Simulation summary

HSE06+D4 predicts that CuGaSiO4 in Cc (+3% biaxial strain in the (001) plane, other dimensions held) has a computed E$_{gap}$ of 1.72 eV.
PBE gives Mo1 N4 Nb1 Ti2 in P4/mmm, no. 123 a computed E$_{gap}$ of 0.00 eV.
LDA predicts that Ge1 Mg3 O4 in Cm, no. 8 has a computed E$_{gap}$ of 2.03 eV.
PBE gives ordered Hf$_{0.25}$Zr$_{0.75}$O$_2$ in I-42m, no. 121 a computed E$_{gap}$ of 4.13 eV.
PBE predicts that Ca2 O6 Sc1 Ta1 in P4/mmm, no. 123 has a computed E$_{gap}$ of 2.11 eV.
LDA (VWN) predicts that ordered Si$_{0.5}$Ge$_{0.5}$ in Imm2, no. 44 has a computed E$_{gap}$ of 0.28 eV. In the lab, Si0.5Ge0.5 (alloy, amorphous) shows an optical gap of 1.43 eV (film, hydrogenated a-Si,Ge:H, about 50 at.% Ge, magnetron sputtered, Tauc plot).
HSE03 gives ordered GaP$_{0.2}$As$_{0.8}$ in R3m, no. 160 ((0001) biaxial strain, ε$_∥$ = +1.5%, ε$_⊥$ = 0) a computed E$_{gap}$ of 1.13 eV. Experiment gives unstrained GaP0.2As0.8 (alloy, F-43m) a band gap of 1.62 eV (300 K).
LDA predicts that rocksalt sodium fluoride (at 2 gigapascals) has a computed E$_{gap}$ of 6.34 eV. As measured, NaF (Fm-3m) at ambient pressure has a band gap of 11.5 eV.
r2SCAN+SOC gives B2 Hf3 in P6$_3$/mmc, no. 194 a computed E$_{gap}$ of 0.00 eV.
PBE gives Li1 Nb1 O1 S1 in P222$_1$, no. 17 a computed E$_{gap}$ of 0.00 eV.
PBEsol predicts that Ba1 Ca1 O6 Zr2 in Imm2, no. 44 has a computed E$_{gap}$ of 3.69 eV.
PBE+D2 gives ordered Ga$_{0.5}$Al$_{0.5}$As in P3m1, no. 156 a computed E$_{gap}$ of 0.86 eV.
HSE06@PBE predicts that Pb8S2Se3Te3 in Pmm2 has a computed E$_{gap}$ of 0.76 eV.
LDA predicts that magnesium selenide in P6$_3$mc, no. 186 ([11-20]–[1-100] shear strain: +3.6%) has a computed E$_{gap}$ of 2.22 eV. Experimentally, unstrained MgSe (zinc blende, F-43m) has a band gap of 4.05 eV (300 K).
LDA gives Nb1 O8 Ta2 Ti1 in Immm, no. 71 a computed E$_{gap}$ of 0.00 eV.
HSE06@PBE predicts that In1 K1 S2 in R-3m, no. 166 ((0001) biaxial strain, ε$_∥$ = +1.5%, ε$_⊥$ = 0) has a computed E$_{gap}$ of 2.77 eV.
PBEsol predicts that Ge1 Ti1 Zn2 in P4/mmm, no. 123 has a computed E$_{gap}$ of 0.00 eV.
r2SCAN predicts that Hf1 N7 Ti6 in C2/m, no. 12 (uniaxial strain ∥ [001]: -1.6%) has a computed E$_{gap}$ of 0.00 eV.
PBEsol gives ordered MgS$_{0.25}$Se$_{0.75}$ in Pm, no. 6 (uniaxial strain ∥ [001]: -3.6%) a computed E$_{gap}$ of 2.58 eV.
PBEsol predicts that Hg3 Rb5 in P3m1, no. 156 (keeping the Rb$_5$Ag$_3$ lattice) has a computed E$_{gap}$ of 0.00 eV.
PBE+D2 gives As1 Nb3 P2 in Cm, no. 8 (ordered Cm structure with 25% unlike-atom pairs) a computed E$_{gap}$ of 0.00 eV.
mBJ predicts that Al8 In2 P5 Sb5 in Cm, no. 8 has a computed E$_{gap}$ of 1.04 eV.
GW (G0W0@PBE) predicts that zinc oxide in P6$_3$/mmc, no. 194 has a computed E$_{gap}$ of 1.89 eV. Measurements on ZnO (hexagonal) find a band gap of 3.3 eV (4 K, direct).
PBE gives cubic vanadium carbide ((001) biaxial strain, ε$_∥$ = +1.6%, ε$_⊥$ = 0) a computed E$_{gap}$ of 0.00 eV. Experimentally, unstrained VC (NaCl type, Fm-3m) has a band gap of 0 eV (a metal, no gap).
PBE predicts that Ga1 Ni1 Zn2 in P4/mmm, no. 123 ((001) plane strained biaxially by +1.5%) has a computed E$_{gap}$ of 0.00 eV.
vdW-DF predicts that Ga2 In1 N4 Y1 in Pmmm, no. 47 (at 15 gigapascals) has a computed E$_{gap}$ of 0.00 eV.
LDA gives Pt2Mo-type MoNi$_2$ ((001) plane strained biaxially by +2%) a computed E$_{gap}$ of 0.00 eV.
PBE+D4 predicts that monoclinic InGaO$_3$ in C2/m, no. 12 ([010] axis strained by -1.5%, remaining dimensions unchanged) has a computed E$_{gap}$ of 1.58 eV. Experimentally, unstrained InGaO3 (β-Ga2O3 type, C2/m) has a band gap of 3.3 eV (approximate).
RPBE predicts that InAlSb2 in P3m1 (remark: doubtful: the gap is so narrow that the bands may be crossed or inverted) has a computed E$_{gap}$ of 0.10 eV.
SCAN predicts that Ba2 O6 Re1 W1 in Fm-3m, no. 225 has a computed E$_{gap}$ of 0.00 eV.
rev-vdW-DF2 gives 1T-HfS2 in P-3m1 a computed E$_{gap}$ of 0.81 eV. In the lab, it shows a band gap of 1.96 eV (indirect).
HSE06@PBE gives alumotantite (aluminum tantalate) (uniaxial strain ∥ [010]: -1%) a computed E$_{gap}$ of 5.28 eV.